Simulation summary

| crystal | space group | system | functional | remark | result | experimental value |
|---|---|---|---|---|---|---|
| Na2 Nb1 P4 Ta1 | #12 | - | PET-OMat-S (machine-learned potential) | without LO-TO splitting | highest Γ-point phonon frequency 332 cm⁻¹ | - |
| YScTa2O8 | P2 | - | GLLB-SC | doubtful | effective mass of electrons 2.06 m_e | - |
| Ag3AsS3 | C2/c | - | r²SCAN | doubtful | direction-averaged hole mass m_h (harmonic mean) 1.374 m_e | - |
| Al2 As3 Ga1 | #119 | - | GGA-PBE | - | calculated E_g (direct) 1.099 eV | - |
| Al2 N1 P1 | #156 | biaxially strained by -1% in the (0001) plane | PBEsol+D3(BJ) | - | calculated E_gap 0.0 eV | - |
| Ag1 Cu2 In1 | #216 | - | optB88-vdW | - | DOS near E_F (about ±0.2 eV) 0.271 states/eV per atom; average electron speed at the Fermi level 12.80 10⁵ m/s | - |
| La2 O6 Sn1 Sr1 | #155 | - | PW91 | - | calculated E_g (direct) 1.708 eV | - |
| Sb2 Sc2 Se3 Te3 | #8 | - | rev-vdW-DF2 | - | calculated E_gap 0.9 eV | - |
| B2 ScCd | Pm-3m | - | LDA | - | DOS near E_F (about ±0.2 eV) 1.110 states/eV per atom; average electron speed at the Fermi level 3.121 10⁵ m/s; modulus of rigidity (Hill average) 37.15 GPa; Young's modulus E in the Hill approximation 97.45 GPa; C11 106.2 GPa; C12 76.33 GPa | - |
| cubic CaTiO₃ | #221 | - | GLLB-SC | - | calculated E_g (direct) 4.351 eV | CaTiO3 (orthorhombic perovskite, Pnma): smallest direct gap = 3.5 eV (Gamma-Gamma, approximate) |
| InVCGe | R3m | - | GGA-PBEsol | - | lattice parameter a 3.743 Å; lattice constant c 18.37 Å; density 5.596 g/cm^3; average nearest-neighbor distance ⟨d_NN⟩ 2.064 Å | - |
| Ge2 Si1 Sn1 | #156 | uniaxial strain ε = -1.5% along [11̄00] | GGA-PBE | - | elastic strain energy 1.747 meV per atom; uniaxial stress (tension positive) -1.365 GPa | - |
| cubic InP | #216 | +1.5% [110] uniaxial strain, lateral dimensions fixed | GW (G0W0@LDA) | - | calculated E_g (direct) 1.034 eV | unstrained InP (sphalerite, F-43m): band gap = 1.35 eV (at Γ) |
| Pb3Ti2S7 | I4/mmm | - | PET-OMat-S (machine-learned potential) | without LO-TO splitting | highest Γ-point phonon frequency 324 cm⁻¹ | - |
| Ga2 La1 O6 Y1 | #123 | under 9 GPa pressure | HSE06@PBE | - | calculated E_g (direct) 5.377 eV | - |
| Ge2 Si3 Sn1 | #156 | - | PBEsol0 | - | calculated E_gap 1.3 eV | - |
| In1 Pb4 Te5 | #139 | uniaxial strain ε = -1% along [100] | GGA-PBEsol | doubtful: the k-mesh, or the interpolation on it, may be too coarse | DOS near E_F (about ±0.2 eV) 0.160 states/eV per atom | - |
| N7 Nb2 Ta2 V3 | #12 | +2.4% biaxial (001) strain at constant perpendicular cell length | GGA-PBEsol | - | DOS near E_F (about ±0.4 eV) 0.611 states/eV per atom; elastic strain energy 21.73 meV per atom; average in-plane normal stress (+ tensile, − compressive) 14.07 GPa | - |
| Hf2 N5 Ti2 V1 | #12 | +2% biaxial (001) strain at constant perpendicular cell length | GGA-PBEsol | - | DOS near E_F (about ±0.2 eV) 0.405 states/eV per atom; elastic strain energy 16.64 meV per atom; average in-plane normal stress (+ tensile, − compressive) 12.81 GPa | - |
| Sb1 Te3 Tl3 | #160 | - | GGA-PBE | without LO-TO splitting | highest Γ-point phonon frequency 153 cm⁻¹ | - |
| Bi2 Cd1 S4 | #122 | - | revPBE | - | calculated E_g (direct) 1.389 eV | - |
| N6 Nb2 Ti3 W1 | #65 | - | GGA-PBEsol | - | lattice parameter a 4.281 Å; b lattice parameter 12.87 Å; lattice constant c 4.288 Å; density 8.395 g/cm^3; average nearest-neighbor distance ⟨d_NN⟩ 2.137 Å | - |
| Bi4 Cl1 O4 P1 | #12 | -3% biaxial (001) strain at constant perpendicular cell length | GGA-PBE | - | calculated E_gap 0.3 eV | - |
| Hf1 O6 Sr2 Zr1 | #87 | - | MACE-MPA-0 (machine-learned potential) | - | relative energy E_rel (reference: Amm2 structure) -34.63 meV per atom | - |
| δ-Sb₂Te | - | biaxially strained by +0.5% in the (0001) plane | PBE+D3(BJ) | - | lattice parameter a 4.328 Å; lattice constant c 17.12 Å; density 6.658 g/cm^3; average nearest-neighbor distance ⟨d_NN⟩ 2.997 Å; shortest Te–X distance (X in the first shell) 3.018 Å; distance from Te to its farthest first-shell neighbor 3.397 Å | unstrained Sb2Te (P-3m1): a = 4.25, c = 17.58 Å |
| V8CN | P4/mmm | at 6 GPa | WC | - | DOS near E_F (about ±0.2 eV) 1.252 states/eV per atom | - |
| Mo1 N3 Zr2 | #164 | - | optB88-vdW | - | volume 12 Å³/atom | - |
| Cd2 O4 Sn1 Zn1 | #6 | - | PBE+D3(BJ) | - | volume 15 Å³/atom | - |
| α-LiAlO₂ | #166 | uniaxial strain ε = +1.6% along [11̄00] | vdW-DF-C09 | - | volume 8 Å³/atom | unstrained LiAlO2 (P41212): volume = 10.52 Å³/atom (diffraction) |
| Bi1 K1 Nb2 O6 | #123 | under 5 GPa pressure | GGA-PBE | - | DOS near E_F (about ±0.2 eV) 0.416 states/eV per atom | - |
| C2 Ge1 Si3 | #8 | biaxially strained by -2.4% in the (001) plane | GGA-PBEsol | doubtful | DOS near E_F (about ±0.4 eV) 0.149 states/eV per atom; elastic strain energy 12.24 meV per atom; average in-plane normal stress (+ tensile, − compressive) -5.065 GPa | - |
| Ga1 In1 Se2 | #187 | - | LDA | - | calculated E_g (direct) 0.405 eV | - |